ScWCr [Imma, No. 74] was studied in PBEsol, where its cell volume per atom equals 16 Å³ per atom.

Cr2Co2C [R-3m, No. 166] was studied in r²SCAN, where its cell volume per atom equals 11 Å³ per atom.

Ti2VMo2 [R-3m] (at 6 GPa) was studied in r²SCAN, where its cell volume per atom equals 15 Å³ per atom.

Within PBEsol, Cu3AuAg2Zn8 [Pm] (remark: doubtful: the cell's symmetry or starting geometry may have kept it from a lower structure) is found to have a cell volume per atom of 15 Å³ per atom.

lead nickelate (PbNiO3) [Pm-3m, No. 221] was studied in HSE12s, where its cell volume per atom equals 11 Å³ per atom.

Na5InF8 [I-4, No. 82] was studied in PBEsol+D3(BJ), where its cell volume per atom equals 11 Å³ per atom.

Within PET-MAD-S 1.6 (machine-learned potential), anti-Ruddlesden–Popper Ca4As2O [I4/mmm, No. 139] is found to have a cell volume per atom of 23 Å³ per atom.

lithium azide (LiN3) [R-3m, No. 166] was studied in MACE-MPA-0 (machine-learned potential), where its cell volume per atom equals 12 Å³ per atom.

TiNi2Zn [P4/mmm] was studied in r2SCAN+rVV10, where its cell volume per atom equals 12 Å³ per atom.

Within MACE-MPA-0 (machine-learned potential), Sr2RuPdZn [Imm2, No. 44] is found to have a cell volume per atom of 24 Å³ per atom.

B2AsBi [R3m, No. 160] was studied in PET-MAD-S 1.6+D3(BJ) (machine-learned potential), where its cell volume per atom equals 17 Å³ per atom.

Within r²SCAN, YbCo2O4 [P2/m, No. 10] is found to have a cell volume per atom of 12 Å³ per atom.

ZrHfSnTe6 [P3m1] was studied in rev-vdW-DF2, where its cell volume per atom equals 31 Å³ per atom.

WRhCoCu [F-43m, No. 216] was studied in r²SCAN (remark: doubtful), where its cell volume per atom equals 13 Å³ per atom.

Within r2SCAN+D3(BJ), CH3N3O2Se [P-1, No. 2] (at 8 GPa) is found to have a cell volume per atom of 9 Å³ per atom.

Within EAM (force field), WCu8 [I4/mmm, No. 139] (remark: doubtful: it relaxed to a cell whose proportions differ from the given one's by over 8%) is found to have a cell volume per atom of 13 Å³ per atom.

Ba2AcLaO4I2 [Pm, No. 6] (Amm2 order with 71% unlike pairs) was studied in r²SCAN, where its cell volume per atom equals 27 Å³ per atom.

Within mBEEF, Na2AlH5 [P4/mmm] is found to have a cell volume per atom of 12 Å³ per atom.

Within rev-vdW-DF2, Ga2O2ClBr [Pmm2, No. 25] is found to have a cell volume per atom of 17 Å³ per atom.

C7H8N4S [P21, No. 4] (at 1 GPa) was studied in r2SCAN+D3(BJ), where its cell volume per atom equals 9 Å³ per atom. Experimentally, C7H8N4S (P21) at ambient pressure has a volume of 10.49 Å³/atom (296 K, diffraction).

Within PET-OMat-S (machine-learned potential), Au2In4Sn [I4mm, No. 107] (-1.2% uniaxial strain along [001]) is found to have a cell volume per atom of 25 Å³ per atom.

Al2Zr2Se3S3 [Pm, No. 6] was studied in MACE-MPA-0 (machine-learned potential), where its cell volume per atom equals 21 Å³ per atom.

Ti5Pd2 [I4/mmm, No. 139] was studied in EAM (force field) (remark: doubtful: it relaxed to a cell whose proportions differ from the given one's by over 8%), where its cell volume per atom equals 17 Å³ per atom.

Cd2Mg2SeTe3 [P3m1, No. 156] was studied in PBEsol, where its cell volume per atom equals 32 Å³ per atom.